DFT results

Within PBEsol, C5NbSi3Ta in P3m1, trigonal (under uniaxial strain of -1% in the [1-100] direction) is found to have a cell volume per atom of 11.8 Å^3/atom. Within HSE06, ordered PbMgS0.5Se1.5 in P4mm, tetragonal (pressure: 3 GPa) is found to have a cell volume per atom of 23.4 Å^3/atom. Al5As6In2Sb in R3m, rhombohedral (under uniaxial strain of -0.75% in the [1-100] direction) was studied in PET-MAD-S 1.6 (machine-learned potential), where its cell volume per atom equals 25.1 Å^3/atom. Experimentally, unstrained Ba2LaNbO6 (C2/m) has a volume of 15.61 Å³/atom (300 K, diffraction). Ba2LaNbO6 in C2/m, monoclinic (under uniaxial strain of -3% in the [010] direction) was studied in HSE06, where its cell volume per atom equals 15.8 Å^3/atom. SOCl2 in P21/c (at 1 GPa) was studied in SevenNet-0+D3(BJ) (machine-learned potential), where its cell volume per atom equals 20.7 Å^3/atom. Within r2SCAN+rVV10, ClH2La in R-3m, rhombohedral is found to have a cell volume per atom of 17.2 Å^3/atom. Cr3Ge in Fm-3m, cubic (+0.5% equibiaxial strain in (111)) was studied in PET-OMat-S (machine-learned potential), where its cell volume per atom equals 12.9 Å^3/atom. Experiment gives CH4N2S (Pnma) at ambient pressure a volume of 11.27 Å³/atom (diffraction). thiourea (CH4N2S) in Pnma, orthorhombic (pressure: 1.5 GPa) was studied in rVV10, where its cell volume per atom equals 9.7 Å^3/atom. Ge2Ni2PtW in P4mm, tetragonal was studied in PBEsol, where its cell volume per atom equals 13.5 Å^3/atom. Experimentally, Fe2N (P-31m) has a volume of 9.75 Å³/atom (diffraction). diiron nitride in Pbcn, orthorhombic was studied in PBEsol, where its cell volume per atom equals 9.0 Å^3/atom. Within GFN1-xTB (tight binding), ordered In0.2Al0.8P0.2As0.8 in Imm2, orthorhombic is found to have a cell volume per atom of 22.5 Å^3/atom. MnP-type molybdenum monoarsenide (under uniaxial strain of +0.75% in the [010] direction) was studied in HSE06, where its cell volume per atom equals 15.9 Å^3/atom. Measurements on unstrained LaAlO3 (Pm-3m) find a volume of 11.08 Å³/atom (diffraction). cubic perovskite lanthanum aluminum oxide (-1% equibiaxial strain in (001)) was studied in r2SCAN, where its cell volume per atom equals 10.7 Å^3/atom. Co4GeMn3 in Fmmm, orthorhombic was studied in r2SCAN, where its cell volume per atom equals 11.5 Å^3/atom. ordered Hg0.5Mg0.5Te in R3m, rhombohedral was studied in vdW-DF, where its cell volume per atom equals 37.3 Å^3/atom. Within PBEsol, MgPd4Sb3Sr2 in P-4m2, tetragonal (+2.4% equibiaxial strain in (100)) is found to have a cell volume per atom of 22.9 Å^3/atom. Within PET-OMat-S (machine-learned potential), ordered Sn0.5Ge0.5As in I-42d, tetragonal (remark: doubtful: it relaxed to a cell whose proportions differ from the given one's by over 8%) is found to have a cell volume per atom of 26.5 Å^3/atom. ordered Hf0.5Zr0.5Se5 in Amm2, orthorhombic (-1.2% equibiaxial strain in (001)) was studied in HSE06+D3(BJ), where its cell volume per atom equals 24.0 Å^3/atom. C4H20B4Cl2N2O6 in P-1, triclinic (under uniaxial strain of +0.8% in the [010] direction) was studied in r2SCAN+D3(BJ), where its cell volume per atom equals 9.3 Å^3/atom. Within PET-MAD-S 1.6 (machine-learned potential), Lu2NbO8V in C2, monoclinic (pressure: 3 GPa) is found to have a cell volume per atom of 11.4 Å^3/atom. Within PBEsol, chalcopyrite copper aluminum telluride (+1.5% equibiaxial strain in (001)) is found to have a cell volume per atom of 27.2 Å^3/atom. Within optPBE-vdW, Fe5Mn2Ni3 in P2/m, monoclinic (remark: doubtful) is found to have a cell volume per atom of 11.2 Å^3/atom. AuCuFePt in I-4m2, tetragonal was studied in MS2, where its cell volume per atom equals 14.0 Å^3/atom. Pt3Se6Te2V in P3m1, trigonal (under uniaxial strain of -2% in the [11-20] direction) was studied in rev-vdW-DF2, where its cell volume per atom equals 21.8 Å^3/atom. La3LuTe2SeS in Pm was studied in MACE-MPA-0 (machine-learned potential), where its cell volume per atom equals 28.7 Å^3/atom. Within r2SCAN+rVV10, Bi6SeSn3Te11 in Cm, monoclinic is found to have a cell volume per atom of 33.8 Å^3/atom. Within LDA, BSiTi3 in Cmcm, orthorhombic is found to have a cell volume per atom of 13.5 Å^3/atom. YRu4Pb6 in I-42m was studied in PET-OMat-S (machine-learned potential), where its cell volume per atom equals 23.3 Å^3/atom. ClHoS in Pmmn, orthorhombic was studied in rev-vdW-DF2, where its cell volume per atom equals 26.2 Å^3/atom. Within BEEF-vdW, RhSbS in Pmn21 is found to have a cell volume per atom of 19.9 Å^3/atom. Within r2SCAN, Hg2PbSeTe2 in P3m1, trigonal (pressure: 2 GPa) is found to have a cell volume per atom of 35.1 Å^3/atom. Fe8MnNiPd2 in Pmm2, orthorhombic was studied in PBEsol (remark: doubtful), where its cell volume per atom equals 11.6 Å^3/atom.